DFT results

PBEsol predicts that CaZn2SiAs (space group I4mm) has an isotropically averaged Drude plasma energy of 5.243 eV, a Drude ħω_p (ab-plane component) of 3.712 eV, an unscreened plasma frequency along c of 7.410 eV, an orientation-averaged ρλ product of 14.65 10⁻¹⁶ Ω m², an in-plane ρλ product of 25.82 10⁻¹⁶ Ω m² and an out-of-plane (c-axis) ρλ product of 7.855 10⁻¹⁶ Ω m².
DD-r2SCANH gives PdSnS4 (space group C2/m) a theoretical direct band gap of 1.578 eV.
r2SCAN+D3(BJ) gives Y2GeBr2 (space group C2/m) a V/N of 29 Å³/atom.
r2SCAN predicts that HfW2N3 (space group R32) has a V/N of 11 Å³/atom.
HSE06 gives WH (space group P6_3/mmc) (ε_biax = -4.5% in the (0001) plane, all other strains zero) a theoretical band gap of 0.0 eV.
SevenNet-0 (machine-learned potential) gives Ta2V2W3 (space group R-3m) (remark: without LO-TO splitting) a highest phonon wavenumber at q = 0 (without LO–TO splitting) of 202 cm^-1.
r2SCAN predicts that TiWC (space group Pmn2_1) has a ΔH_f of -0.6 eV per atom.
HSE06 gives LaRuGe (space group P63/mmc) (remark: doubtful: it includes the strain energy of another functional's geometry) a ΔH_f of -0.6 eV per atom.
AM05 gives Pb2CdSe2Te (space group Cm) a theoretical band gap of 0.3 eV.
r2SCAN gives Sr2RuGa (space group R3m) (ε_biax = -0.75% in the (0001) plane) a V/N of 33 Å³/atom.
PBEsol gives Ba3Ti2O7 (space group I4/mmm) a lowest zone-centre optic mode frequency (negative when imaginary) of -100.5 cm^-1, an average electronic part of the relative permittivity of 5.714 and a mean long-wavelength refractive index of 2.390.
Experimentally, unstrained BP (F-43m) has a band gap of 2.0 eV (300 K). LDA gives cubic BP (-0.8% strain applied along the [001] axis) a theoretical band gap of 1.0 eV.